First-principles data

* Al3V3N8 (aluminum vanadium nitride) (space group R-3m): PET-OMAD-S (machine-learned potential) energy of formation -0.95 eV/atom
* ordered Hf0.5Zr0.5O2 (space group I41/a): PBE (remark: doubtful: it includes the strain energy of another functional's geometry) energy relative to the Pmmn structure -0.33 meV/atom
* Ba2TiVO6 (barium titanium vanadium oxide) (space group P4/mmm), +3% uniaxial strain along [001]: PBEsol net moment 0.07 μB/atom
* FeSi-type RuGe: SCAN theoretical smallest direct gap 0.312 eV; vs experimental value: band gap 0.15 eV (B20 cubic, ceramic, electrical resistivity)